At the r2SCAN+rVV10 level, KAgHg2Cl8 (space group P-1, triclinic) shows a volume of 28.4 Å³/atom. At the r2SCAN meta-GGA level, Ba6CuAg2 (space group P21/c, monoclinic) shows a volume of 45.8 Å³/atom. According to r2SCAN+rVV10, C15H16N4O (space group P-1) has a volume of 8.9 Å³/atom. According to r2SCAN meta-GGA, BaMg2Hf2O7 (space group I4/mmm, tetragonal) has a volume of 12.7 Å³/atom. According to r2SCAN+rVV10, Rb5HCl4 (space group Immm, orthorhombic) has a volume of 33.7 Å³/atom. At the r2SCAN meta-GGA level, La2InSn5 (space group Pbam, orthorhombic) shows a volume of 27.6 Å³/atom. According to r2SCAN meta-GGA, Sc11Mg9Pt4 (space group Cmmm, orthorhombic) has a volume of 21.5 Å³/atom. At the r2SCAN meta-GGA level, TiFe2Pd6 (space group Fmmm, orthorhombic) shows a volume of 14.6 Å³/atom. According to r2SCAN+U, Cr6(P3O10)(P2O7)2 (space group P21/m, monoclinic) has a volume of 11.9 Å³/atom. According to r2SCAN meta-GGA, Tm5Mg24 (space group I-43m) has a volume of 24.0 Å³/atom. Measurements on it find a volume of 24.32 Å³/atom (diffraction). According to r2SCAN meta-GGA, Mn2C (space group P-31m) has a volume of 10.4 Å³/atom. At the r2SCAN+rVV10 level, Cs2AuTaSe4 (space group Fddd) shows a volume of 33.7 Å³/atom. At the r2SCAN+U level, K2BaCu(NO2)6 (space group Fmmm, orthorhombic) shows a volume of 14.5 Å³/atom. Experiment gives it a volume of 14.61 Å³/atom (diffraction). At the r2SCAN meta-GGA level, Ti5Si2P (space group I4/mcm, tetragonal) shows a volume of 14.9 Å³/atom. According to r2SCAN+rVV10, FeSc4Br5 (space group P42/nnm, tetragonal) has a volume of 24.0 Å³/atom. According to r2SCAN+U, Ba3UHf2O9 (space group P-3m1) has a volume of 15.6 Å³/atom. According to r2SCAN meta-GGA, CaBi2PdO6 (space group R3, rhombohedral) has a volume of 14.1 Å³/atom. According to r2SCAN meta-GGA, MgAg12In6 (space group R-3, rhombohedral) has a volume of 20.0 Å³/atom. According to r2SCAN meta-GGA, ScZrPd6 (space group P4/mmm, tetragonal) has a volume of 15.8 Å³/atom. According to r2SCAN+U, VO2 (space group C2/m, monoclinic) has a volume of 11.3 Å³/atom. As measured, VO2 (P21/c) has a volume of 9.84 Å³/atom (diffraction). At the r2SCAN meta-GGA level, LaZr2Zn (space group P4mm, tetragonal) shows a volume of 24.3 Å³/atom. At the r2SCAN meta-GGA level, Ce2Re3Si5 (space group P4/mnc, tetragonal) shows a volume of 17.0 Å³/atom. According to r2SCAN meta-GGA, Y2Ir7B3 (space group P6/mmm, hexagonal) has a volume of 14.4 Å³/atom. According to r2SCAN meta-GGA, Pt2FeGa (space group I4/mmm, tetragonal) has a volume of 14.2 Å³/atom.